First-principles data

formula  space group  theory  remark  result  expt.
Ge2RuNbO6  R3  rVV10  -  mean atomic volume 14.4 Å3/atom  -
LiF (lithium fluoride)  I4/mmm  r²SCAN+rVV10  without LO-TO splitting  highest phonon wavenumber at q = 0 (without LO–TO splitting) 476 cm^-1  LiF (Fm-3m): highest zone-centre phonon = 305.2 cm⁻¹